- tetragonal Ni9Pt2Co in P4/mmm, no. 123: EAM (force field) volume 11.3 Å³ per atom
- rhombohedral Os7W6 in R-3m, no. 166, on the lattice of W6Fe7: DFT-LDA density of states within about 0.4 eV of the Fermi level 0.640 states/eV per atom
- rhombohedral lanthanum aluminate, +2.4% shear strain between [1-100] and [11-20]: DFT (r2SCAN) electron effective mass 0.62 electron masses
- monoclinic WSb4 in C2/c, no. 15: DFT (PBEsol) formation energy 0.32 eV per atom
- tetragonal AsGaO2S in P4mm, no. 99: DFT (r2SCAN) formation energy -1.05 eV per atom
- alpha-yttrium dicarbide, +1% uniaxial strain along [110]: hybrid DFT (HSE06) calculated band gap 0.00 eV; vs observed: unstrained YC2 (I4/mmm): band gap = 0 eV (a metal, no gap)
- tetragonal Cu8Ge in I4/mmm, no. 139, -1% biaxial strain in the (001) plane: DFT (r2SCAN) density of states within about 0.2 eV of the Fermi level 0.264 states/eV per atom, energy relative to the unstrained cell 1.339 meV/atom, mean in-plane stress, positive in tension -1.663 GPa
- monoclinic Pb3Te2Br2 in C2/m, no. 12, +1.5% biaxial strain in the (001) plane, other dimensions held: DFT (r2SCAN) calculated smallest direct gap 1.426 eV
- cubic InNiRhMg in F-43m, no. 216: rSCAN formation energy -0.39 eV per atom
- trigonal Al2InN2Sb in P3m1, no. 156: PET-OMAD-S (machine-learned potential) formation energy -0.22 eV per atom
- orthorhombic CuPtFe in Imm2, no. 44, spins up-up-down: DFT (r2SCAN) density of states within about 0.4 eV of the Fermi level 0.644 states/eV per atom, spin polarisation near the Fermi level -10.81 %, largest spin moment on one atom 3.233 μB, energy relative to the parallel start 180.1 meV per Fe atom
- tetragonal AlNaSiSe4 in I-4, no. 82: SevenNet-l3i5 (machine-learned potential) bulk modulus 23 GPa
- triclinic C14H10Br4FeS9 in P-1, no. 2: rVV10 calculated band gap 0.00 eV
- Na2MgGeS4 in I-42m: BLYP+D3 elastic constant C13 10.90 GPa, elastic constant C33 99.23 GPa, elastic constant C44 7.79 GPa, Poisson's ratio (Hill average) 0.327, longitudinal speed of sound in a polycrystal 4.355 km/s, transverse speed of sound in a polycrystal 2.210 km/s
- rhombohedral Ga2InBSb4 in R3m, no. 160: HISS volume 27.0 Å³ per atom
- monoclinic HgCd5S3Te3 in Cm, no. 8, +1.6% biaxial strain in the (001) plane: DFT (r2SCAN) calculated band gap 0.71 eV